Computed values

PbCdSTe in R3m was studied in PBEsol, where its V/N equals 31.0 Å^3/atom.
Within r2SCAN+rVV10, Ti2Ta2Ru2Co3Ni3 in R3m ((2+2) SL) (remark: doubtful: it includes the strain energy of another functional's geometry) is found to have a formation energy of -0.18 eV/atom.
Within HSE06, Au3GaSe4 in I-42m is found to have a near-Fermi-level density of states (DOS, window half-width ≈ 0.4 eV) of 0.451 states/eV per atom.
Within AFQMC, InCl in Fm-3m is found to have a V/N of 32.6 Å^3/atom. In experiments on InCl (P213), the volume is 29.56 Å³/atom (diffraction).
Within EAM (force field), Pt6AgAu in P4/mmm ((2+2) SL) is found to have a V/N of 15.3 Å^3/atom.
Within TPSS, NbMoN2 in P63/mmc is found to have a near-Fermi-level density of states (DOS, window half-width ≈ 0.4 eV) of 0.285 states/eV per atom.
MnAl2Ga in P63/mmc was studied in PET-OMat-S (machine-learned potential), where its formation energy equals -0.14 eV/atom.
Rh4Cu in I4/mmm was studied in PBEsol, where its V/N equals 13.1 Å^3/atom.
Within PBEsol, SiGe3C in Imm2 is found to have a formation energy of 0.36 eV/atom.
A15 Mo3Ga was studied in HSEsol, where its V/N equals 14.6 Å^3/atom. Experiment gives it a volume of 15.06 Å³/atom (30 K, diffraction).
SrAuP in I-4m2 was studied in r2SCAN, where its near-Fermi-level density of states (DOS, window half-width ≈ 0.4 eV) equals 0.179 states/eV per atom.
Cu2InAlS2Te2 in P1 was studied in PET-MAD-S 1.6 (machine-learned potential), where its formation energy equals -0.58 eV/atom.
Within LDA, HfTiGe2O8 in I-4 (1 + 1 superlattice) is found to have a calculated bandgap energy of 2.61 eV.
Within HSE06, TiRhCu2Ni2 in Imm2 ((1+1) SL) is found to have a formation energy of -0.15 eV/atom.
Within SCAN0, Na2SrSeS in P-3m1 ((4+4) SL) is found to have a calculated bandgap energy of 4.39 eV.
RbCsKCu3P2 in R-3m ((2+2) SL) was studied in PET-OMat-S+D3(BJ) (machine-learned potential), where its V/N equals 25.0 Å^3/atom.